formula & symmetry & system & functional & remark & result & lab value \\
\hline
Al1 In2 Ir3 Ru3 Zr3 & Imm2 & - & DFT-r2SCAN & - & calculated band gap 0.00 eV & - \\
Lu1 P2 Ti2 Zr1 & I4mm & -1.5% isotropic strain within the (001) plane & DFT-PBEsol & - & lowest optical phonon at the zone centre (negative if imaginary) 132.3 cm⁻¹ & - \\
Hf3 N4 Ta1 & Pmm2 & +2.25% [100] uniaxial strain & r2SCAN+D3(BJ)-ATM & - & density of states within about 0.2 eV of the Fermi level 0.301 states/eV per atom; energy relative to the unstrained cell 8.949 meV/atom; uniaxial stress, positive in tension 11.01 GPa & - \\
Cu2 Sb1 Sn1 & P$\bar{6}$m2 & - & optB86b-vdW & - & density of states within about 0.4 eV of the Fermi level 0.382 states/eV per atom & - \\
C1 Ca1 Fe1 & P4/nmm & - & PBEsol+DMFT & - & largest lasting moment of a d shell in the paramagnet 0.140 μB; largest instantaneous moment of a d shell 1.682 μB; mass enhancement of the quasiparticles 1.181 & - \\
Al2 S1 Se1 Te1 & Cc & - & SevenNet-l3i5 (machine-learned potential) & - & lowest optical phonon at the zone centre (negative if imaginary) 41.14 cm⁻¹ & - \\
C1 Ge2 Si1 & Pmm2 & +1.5% isotropic strain within the (001) plane & DFT-HSE06 & - & density of states within about 0.2 eV of the Fermi level 0.183 states/eV per atom; mean Fermi velocity 9.759 10⁵ m/s & - \\
C1 Ge1 Si1 & Imm2 & +1.5% [100] uniaxial strain & WC & - & calculated band gap 0.00 eV & - \\
PdNi2Al & P4/mmm & -1% uniaxial strain along [001] & DFT-PBEsol & - & net moment 0.16 μB per atom & - \\
Be1 Hg1 S3 Zn1 & Imm2 & -1.5% isotropic strain within the (100) plane & DFT-r2SCAN & - & energy relative to the unstrained cell 4.004 meV/atom; mean in-plane stress, positive in tension -2.194 GPa & - \\
Al7 Hf1 & Fm$\bar{3}$m & lattice parameters set to HfGa$_{7}$ values & DFT-PBEsol & - & density of states within about 0.2 eV of the Fermi level 0.544 states/eV per atom & - \\
γ-molybdenum monocarbide & P$\bar{6}$m2 & - & DFT-r2SCAN & - & density of states within about 0.2 eV of the Fermi level 0.196 states/eV per atom; mean Fermi velocity 5.859 10⁵ m/s & - \\
Li1 Nb1 Te2 & P6$_{3}$/mmc & - & MS-B86bl & - & hole mass (harmonic mean over directions) 0.899 m_e & - \\
rock salt calcium selenide & - & +1% [111] uniaxial strain & PET-OMat-S (machine-learned potential) & - & energy relative to the unstrained cell 0.563 meV/atom; uniaxial stress, positive in tension 0.684 GPa & - \\
BaAuCuZn & R3m & - & r2SCAN+SOC & - & energy of formation -0.39 eV per atom & - \\
RbYS2 & P63/mmc & +2.25% biaxial strain in the (10-10) plane, other dimensions held & DFT-PBEsol & - & lowest optical phonon at the zone centre (negative if imaginary) 41.35 cm⁻¹ & - \\
Al2PSb & Pmc21 & -1.2% uniaxial strain along [001] & MACE-MPA-0 (machine-learned potential) & - & energy relative to the unstrained cell 1.414 meV/atom; uniaxial stress, positive in tension -1.519 GPa & - \\
Mg5 O6 Zn1 & P4/mmm & +1% isotropic strain within the (001) plane & rigid-ion Morse (force field) & - & energy relative to the unstrained cell 1.843 meV/atom; mean in-plane stress, positive in tension 3.044 GPa & - \\
SrMg2N2 & P-3m1 & +2% biaxial strain in the (0001) plane & PET-OMAD-S+D3(BJ) (machine-learned potential) & - & volume 14.2 Å³ per atom & - \\
In4Ni4BiSb3 & P-43m & - & HSE03 & - & calculated band gap 0.00 eV & - \\
Al3 Ga1 N3 Sb1 & Cm & - & DFT (LDA) & doubtful & density of states within about 0.2 eV of the Fermi level 0.384 states/eV per atom & - \\
CuSn & P6/mmm & - & MACE-MPA-0 (machine-learned potential) & - & volume 19.9 Å³ per atom & CuSn (P63/mmc): volume 19.33 Å³/atom (diffraction) \\
Ta4TiN5 & P-6m2 & - & DFT-PBEsol & - & volume 10.4 Å³ per atom & - \\
BeZnTe2 & I-42d & - & DFT (LDA) & - & mean electron mass 0.34 electron masses & - \\
Au1 Ge2 La1 Pd1 & I$\bar{4}$m2 & - & DFT-PBEsol & - & resistivity at 300 K 20.1 μΩ cm & - \\
Al1 Ga1 In2 P2 Sb2 & P1 & - & PET-OMat-S+D3(BJ) (machine-learned potential) & - & longitudinal speed of sound in a polycrystal 4.482 km/s; transverse speed of sound in a polycrystal 2.475 km/s; elastic Debye temperature 274.5 K & - \\
Be4 Se1 Te3 & P$\bar{4}$m2 & - & mBEEF & - & mean electron mass 0.39 electron masses & - \\
AgAlO$_{2}$ (silver aluminate) & I$\bar{4}$2d & - & DFT-HSE06 & - & calculated smallest direct gap 2.642 eV & - \\
Li1 Sc1 Se4 Zn2 & I$\bar{4}$2m & 1.5 GPa & DFT-HSE06 & - & lowest optical phonon at the zone centre (negative if imaginary) 67.90 cm⁻¹ & - \\
Ba2 Li1 O6 Ti1 & Fm$\bar{3}$m & - & MACE-MPA-0 (machine-learned potential) & - & shear modulus (Hill average) 21.53 GPa; Young's modulus (Hill average) 58.83 GPa; elastic constant C11 95.10 GPa; elastic constant C12 62.39 GPa; elastic constant C44 25.88 GPa; Poisson's ratio (Hill average) 0.366 & - \\
In3GaP4 & P-4m2 & on the lattice of In3GaAs4 & r2SCAN+D3(BJ) & - & calculated smallest direct gap 0.528 eV & In0.75Ga0.25P (P63mc): band gap 1.6 eV (nanostructure, 10 K, photoluminescence assigned to band-to-band emission) \\
LiFe2IO6 & R3 & - & DFT-HSE06 & - & lattice constant a 5.359 Å; lattice constant c 13.87 Å; density 4.931 g/cm³; mean distance to the nearest neighbour 1.933 Å & - \\